First-principles data

Task: estimate the SevenNet-l3i5 (machine-learned potential) result for Cr3Ga [Pm-3n].
Answer: energy of formation -0.11 eV per atom
As measured, it has a formation enthalpy of -47.2 kJ/mol (powder, 298 K, direct synthesis calorimetry).

Task: estimate the DFT (PBEsol) result for TiSn3S8 [R-3m, #166].
Answer: energy of formation -0.60 eV per atom

Task: estimate the DFT-LDA result for Zr2SSe2Te [Cm] (remark: doubtful: it includes the strain energy of another functional's geometry).
Answer: energy of formation -1.31 eV per atom

Task: estimate the DFT-LDA result for PdNi [Pm-3m, #221] (remark: doubtful: it includes the strain energy of another functional's geometry).
Answer: energy of formation 0.11 eV per atom

Q: What does PBE+D3(BJ) give for CsPbI3 [Pnma, #62] (remark: doubtful: it includes the strain energy of another functional's geometry)?
A: The energy of formation is -1.31 eV per atom.
In experiments on it, the formation enthalpy is -538.9 kJ/mol (solution calorimetry in DMSO).

Task: estimate the RPBE result for TiNiCu2Al8 [P422, #89] (remark: doubtful: it includes the strain energy of another functional's geometry).
Answer: energy of formation -0.12 eV per atom

Task: estimate the r2SCAN meta-GGA result for Ru3Sb [Pm-3m, #221].
Answer: energy of formation 0.31 eV per atom

Task: estimate the optB88-vdW result for ordered Hg0.5Zn0.5Se [P3m1, #156].
Answer: energy of formation -0.38 eV per atom

Task: estimate the DFT (PBEsol) result for Sc2GaN3 [P4/mmm].
Answer: energy of formation -1.37 eV per atom

Task: estimate the LAK result for Zr2CN [R-3m, #166] (remark: doubtful: it includes the strain energy of another functional's geometry).
Answer: energy of formation -1.46 eV per atom

Q: What does RPBE give for ordered Sc0.5Al0.5N [R3m, #160]?
A: The energy of formation is -1.45 eV per atom.

Task: estimate the DFT (PBEsol) result for Ba3La2Bi3 [P-4m2, #115] (remark: doubtful: it includes the strain energy of another functional's geometry).
Answer: energy of formation -0.59 eV per atom